Computed values

PET-MAD-S 1.6 (machine-learned potential) gives AgHfZrPd [No. 99] an average volume per atom of 19.1 Å3/atom.
rVV10 gives ordered Ta0.5Nb0.5S2 [No. 160] (1 + 1 superlattice) an average volume per atom of 19.8 Å3/atom.
DFT (PBEsol) gives NaRhSe2 [No. 166] an average volume per atom of 20.1 Å3/atom.
DFT (PBEsol) gives Cd2C3 [No. 12] an average volume per atom of 14.8 Å3/atom.
DFT (r2SCAN) predicts that NbVRe2B4 [No. 38] has an average volume per atom of 10.0 Å3/atom.
DFT (PBEsol) predicts that Ru2NiAl [No. 225] has an average volume per atom of 12.6 Å3/atom.
DFT (PBEsol) predicts that B2 RuAl has an average volume per atom of 13.2 Å3/atom. When it is measured, the volume is 13.39 Å³/atom (diffraction).
SevenNet-l3i5 (machine-learned potential) predicts that YBiO4 [No. 15] has an average volume per atom of 13.7 Å3/atom.
hybrid DFT (HSE06) gives Pd2AgGa [No. 123] an average volume per atom of 15.3 Å3/atom.
vdW-DF2 gives ordered Mg0.75Zn0.25S [No. 215] an average volume per atom of 23.1 Å3/atom.
hybrid DFT (HSE06) gives Ta4VW [No. 47] (2 + 2 superlattice) an average volume per atom of 16.9 Å3/atom.
DFT (PBEsol) predicts that Co3Ni3Cu2 [No. 31] (2 + 2 superlattice) has an average volume per atom of 10.6 Å3/atom.
DFT (PBEsol) predicts that CaPt2BiSb [No. 11] has an average volume per atom of 23.4 Å3/atom.
DFT (r2SCAN) predicts that 2H-Ag has an average volume per atom of 17.3 Å3/atom. When Ag (P63/mmc) is measured, the volume is 17.81 Å³/atom (diffraction).
SCAN predicts that kotulskite (PdTe) [No. 194] has an average volume per atom of 21.2 Å3/atom. Measurements on it find a volume of 21.17 Å³/atom (diffraction).
DFT (PBEsol) predicts that Ta5V5Cu2 [No. 51] (2 + 2 superlattice) has an average volume per atom of 14.8 Å3/atom.